DFT results

r2SCAN gives KCeIO6 (space group P312) a volume of 17.6 Å³/atom.
r2SCAN predicts that MgRhBi (space group F-43m) has a volume of 21.4 Å³/atom.
r2SCAN+rVV10 gives ordered LiSr0.75Ca0.25As (space group P63mc) a volume of 22.7 Å³/atom.
r2SCAN gives the potassium magnesium arsenide KMgAs (space group P4/nmm) a volume of 26.8 Å³/atom.
HSE06 predicts that ScAsP4 (space group P21/m) has a volume of 19.1 Å³/atom.
r2SCAN gives TcIrPtBe (space group P4mm) a volume of 12.7 Å³/atom.
r2SCAN predicts that RbSbCl3F (space group P21/m) has a volume of 33.6 Å³/atom.
r2SCAN gives Li4Mg2Pd3Si3 (space group P3m1) a volume of 13.8 Å³/atom.
r2SCAN gives the sodium magnesium rhodium hydride NaMgRhH6 (space group F-43m) a volume of 8.7 Å³/atom.
r2SCAN+D4 gives zirconium tetrachloride (space group I41/amd) a volume of 22.7 Å³/atom. In the lab, ZrCl4 (P2/c) shows a volume of 27.82 Å³/atom (diffraction).
r2SCAN gives the rubidium potassium calcium hydride Rb3K8Ca2H7 (space group I4/mmm) a volume of 41.4 Å³/atom.
rev-vdW-DF2 gives KAsS2 (space group C2/c) a volume of 27.7 Å³/atom.